* monoclinic P3N4H2Br7 (Cm): r2SCAN+D4 ρ_calc 3.13 g/cc
* tetragonal lead bismuth oxybromide (P4/mmm): HSE06 hybrid DFT calculated band gap 1.74 eV; vs experimental value: PbBiO2Br (anti-ThCr2Si2 type): band gap = 2.47 eV
* cubic CdHgCs2F6 (Fm-3m): DD-r2SCANH with spin-orbit coupling excess of the smallest direct bandgap over the fundamental bandgap at the DD-r2SCANH level 0.00 eV
* tetragonal Bi3Cd4Cs (P4/mmm): r2SCAN meta-GGA formation enthalpy -0.20 eV per atom
* P2H4Cl2 (P-1): r2SCAN+D4 formation enthalpy -0.31 eV per atom
* Ag2Hg(CN)4 (P1): r2SCAN+rVV10 formation enthalpy 0.57 eV per atom
* orthorhombic Pt3Sb2 (Ibam): r2SCAN+D4 magnetization M 0.00 μ_B/atom
* orthorhombic CuTlSb2Te4 (Cmc21), temperature: 300, doping: 20: a constant relaxation time in r2SCAN with spin-orbit coupling n-type Seebeck coefficient S (CRTA, n = 10²⁰ cm⁻³, T = 300 K) -80 μV K⁻¹, Seebeck coefficient at room temperature and a hole concentration of 10²⁰ cm⁻³ in the constant relaxation time approximation 166 μV K⁻¹
* hexagonal ordered In0.5Ga0.5S (P-6m2): rev-vdW-DF2 formation enthalpy -0.59 eV per atom
* tetragonal ThPtF6 (I41/a): HSE06 hybrid DFT calculated band gap 4.21 eV
* monoclinic ScCsSe2 (C2/c): r2SCAN+rVV10 formation enthalpy -1.73 eV per atom
* cubic LuNaCs2I6 (Fm-3m): r2SCAN+rVV10 formation enthalpy -1.65 eV per atom
* rhombohedral MnLiF3 (R32): r2SCAN meta-GGA average volume per atom 11.2 A^3/atom
* tetragonal HgFeKAs (P4/nmm): r2SCAN meta-GGA formation enthalpy -0.31 eV per atom
* rhombohedral nickel carbodiimide (R-3m): r2SCAN+rVV10 average volume per atom 9.7 A^3/atom; vs experimental value: NiCN2 (P63/mmc): volume = 9.98 Å³/atom (293 K, diffraction)
* NaLa2Cu3P3 (P63/mcm): r2SCAN meta-GGA formation enthalpy -0.91 eV per atom
* orthorhombic chromium niobate (Pnc2): HSE06 hybrid DFT calculated lowest direct bandgap 3.61 eV; vs experimental value: CrNbO4 (alloy, P42/mnm): band gap = 2.39 eV (UV-vis diffuse reflectance)
* MnNbO4 (C2/m): r2SCAN+U formation enthalpy -2.58 eV per atom
* tetragonal Fe2Ca3O6 (I4/mmm): r2SCAN meta-GGA magnetization M 0.00 μ_B/atom
* orthorhombic strontium monogermanide (Cmcm): r2SCAN meta-GGA formation enthalpy -0.71 eV per atom
* monoclinic Cr2FeRbO8 (C2/m): r2SCAN+U magnetization M 0.00 μ_B/atom
* orthorhombic SnBaAg2Se4 (I222): DFT (PBE) average volume per atom 29.4 A^3/atom; vs experimental value: volume = 27.81 Å³/atom (298 K, diffraction)
* tetragonal Bi2Au2CaBa3 (P42/mcm): r2SCAN+rVV10 elastic shear modulus 19 GPa, Young's modulus E 48 GPa
* BaBi3O5Cl (Cm): HSE06 hybrid DFT calculated band gap 2.92 eV